{"formula": "GaTe", "sg": "R3m", "case": "sheet, 2 layers", "xc": "DFT-LDA", "remark": "doubtful", "ionisation energy [eV]": 5.10, "expt.": "GaTe (C2/m): ionisation energy 4.95 eV"}
{"formula": "B20 nickel monosilicide", "case": "(001) surface plane, 6.7 Å thick", "xc": "r2SCAN meta-GGA", "E_surf [J/m2]": 0.96}
{"formula": "hexagonal Se4 Ti3", "sg": "P6_3/m, hexagonal", "xc": "DFT (PBEsol)", "DOS within ~0.4 eV of EF [states/eV per atom]": 0.554}
{"formula": "tetragonal Ni1 Si2 Ti1", "sg": "P4/mmm, tetragonal", "case": "point defect V_Ti⁰, 32 atoms per supercell, pure elements as reference", "xc": "SevenNet-0 (machine-learned potential)", "remark": "doubtful: it relaxed to a cell whose proportions differ from the given one's by over 8%", "formation energy [eV]": 1.62}
{"formula": "orthorhombic Co1 Si1 Ti1", "sg": "Pnma, orthorhombic", "xc": "DFT-LDA", "remark": "doubtful: it includes the strain energy of another functional's geometry", "heat of formation [eV atom⁻¹]": -0.89}
{"formula": "rutile-type ZrO2", "sg": "P42/mnm", "case": "(100) surface, 9.7 Å film", "xc": "HSE06 hybrid DFT", "conduction band minimum below the vacuum level [eV]": 2.96, "expt.": "ZrO2 (phase not stated): electron affinity 2.5 eV"}
{"formula": "trigonal As2 Ga1 In2 Sb1", "sg": "P3m1, trigonal", "case": "(11-20) surface plane, 6.5 Å thick", "xc": "PET-OMat-S (machine-learned potential)", "E_surf [J/m2]": 0.38}
{"formula": "MgZn3O4", "sg": "Amm2", "case": "(010) surface, 4.0 Å film", "xc": "PBE+D3", "WF [eV]": 5.61}
{"formula": "Li2AgCd", "sg": "F-43m", "case": "(100) surface, 4.6 Å film", "xc": "PBE+D3", "remark": "doubtful: it includes the strain energy of another functional's geometry", "E_surf [J/m2]": 0.95}
{"formula": "orthorhombic Cd2 S2 Se1 Zn1", "sg": "Imm2, orthorhombic", "case": "(100) surface plane, 6.1 Å thick", "xc": "DFT (PBEsol)", "average nearest-neighbour interatomic distance [angstrom]": 2.376, "distance between the top and bottom atomic planes of the slab [angstrom]": 4.360, "minimum nearest-neighbour distance [angstrom]": 2.241}
{"formula": "Ru2Al3", "sg": "I4/mmm", "case": "(001) surface, 14.2 Å film", "xc": "DFT-LDA", "calculated VBM–CBM gap [eV]": 0.00}
{"formula": "MnBiSbTe4", "sg": "R3m", "xc": "PET-OMat-S+D3(BJ) (machine-learned potential)", "mean atomic volume [Å^3/atom]": 30.0}
{"formula": "HfZrNb2O8", "sg": "I-42m", "xc": "RPBE", "heat of formation [eV atom⁻¹]": -2.75}
{"formula": "orthorhombic Ge1 Ni2 Si1 Sr2", "sg": "Pmm2, orthorhombic", "case": "point defect Fe_Ni (next to 2 Ge and 1 Si), Fe doping level: 25%", "xc": "rev-vdW-DF2", "DOS within ~0.4 eV of EF [states/eV per atom]": 0.810, "degree of spin polarisation around EF [%]": 0.63, "total magnetic moment per cell [Bohr magnetons]": 1.337, "maximum spin magnetic moment on a single atom [Bohr magnetons]": 1.769}
{"formula": "trigonal Al1 Ga5 P6", "sg": "P3m1, trigonal", "xc": "HSE06@PBE", "calculated largest energy gap near the Fermi level [eV]": 2.156, "calculated HOMO-LUMO gap [eV]": 2.156}
{"formula": "Ge4SSe2Te", "sg": "Pm", "case": "I substituting for Te, 1 in 4", "xc": "rev-vdW-DF2", "calculated largest energy gap near the Fermi level [eV]": 0.345, "calculated HOMO-LUMO gap [eV]": 0.000}
{"formula": "β-Ge3N4", "sg": "P63/m", "case": "(0001) surface, 4.6 Å film", "xc": "HSE06@PBE", "ionisation energy [eV]": 6.91}
{"formula": "N-phase sodium niobate", "case": "(11-20) surface plane, 11.0 Å thick", "xc": "HSE06@PBE", "calculated VBM–CBM gap [eV]": 4.42, "expt.": "bulk NaNbO3 (Pbcm): band gap 3.78 eV (295 K, spectroscopic ellipsometry)"}
{"formula": "tetragonal C3 Hf1 Nb1 Ta1", "sg": "I4mm, tetragonal", "xc": "RPBE", "DOS within ~0.4 eV of EF [states/eV per atom]": 0.318}
{"formula": "Na4PBr", "sg": "R-3m", "case": "S substituting for Br, 1 in 4", "xc": "vdW-DF2", "remark": "doubtful", "total magnetic moment per cell [Bohr magnetons]": 0.002, "maximum spin magnetic moment on a single atom [Bohr magnetons]": 0.001}
{"formula": "hexagonal Al3 Rh1", "sg": "P-6m2, hexagonal", "case": "(11-20) surface plane, 4.4 Å thick", "xc": "DFT (PBEsol)", "E_surf [J/m2]": 1.60}
{"formula": "monoclinic Hf1 Ni4 W1", "sg": "C2/m, monoclinic", "case": "(100) surface plane, 3.9 Å thick", "xc": "DFT (PBE)", "WF [eV]": 4.17}
{"formula": "WTa3O8", "sg": "Cmmm", "xc": "DFT (PBE)", "DOS within ~0.4 eV of EF [states/eV per atom]": 0.444}
{"formula": "TaTi3Si4", "sg": "Pmmm", "case": "As substituting for Si (site 1 of 2), 1 in 16", "xc": "DFT (PBEsol)", "substitution energy E_sub [eV]": 0.12}
{"formula": "trigonal As1 B2 Ga1 Sb2", "sg": "P3m1, trigonal", "case": "point defect Si_B (next to 3 As and 1 Sb), on 1 of 8 sublattice sites", "xc": "r2SCAN meta-GGA", "substitution energy E_sub [eV]": -0.31}
{"formula": "LiBO2", "sg": "I-42d", "case": "neutral H interstitial, 32-atom cell", "xc": "r2SCAN meta-GGA", "total magnetic moment per cell [Bohr magnetons]": 1, "maximum spin magnetic moment on a single atom [Bohr magnetons]": 0.376}
{"formula": "tetragonal Li3 P1 S2 Se2", "sg": "P-42_1m, tetragonal", "xc": "DFT-LDA", "remark": "doubtful: it includes the strain energy of another functional's geometry", "heat of formation [eV atom⁻¹]": -0.91}
{"formula": "monoclinic S1 Se1 Sn1", "sg": "P2_1/m, monoclinic", "case": "2D sheet, 2L", "xc": "HSE06+D3(BJ)", "conduction band minimum below the vacuum level [eV]": 5.09}
{"formula": "B2 AlRu", "xc": "r2SCAN meta-GGA", "mean atomic volume [Å^3/atom]": 13.3, "expt.": "volume 13.39 Å³/atom (diffraction)"}
{"formula": "Al2 S1 Se1", "case": "point defect As_Se in a sheet, on 1 of 9 sublattice sites", "xc": "DFT (PBE)", "calculated largest energy gap near the Fermi level [eV]": 1.103, "calculated HOMO-LUMO gap [eV]": 0.489}
{"formula": "orthorhombic Ge1 Si5 W3", "sg": "Imm2, orthorhombic", "case": "(010) surface plane, 19.5 Å thick", "xc": "DFT (PBE)", "WF [eV]": 4.89}
{"formula": "rock-salt MgS", "sg": "Fm-3m", "case": "(110) surface, 3.7 Å film", "xc": "DFT (PBEsol)", "calculated VBM–CBM gap [eV]": 2.10}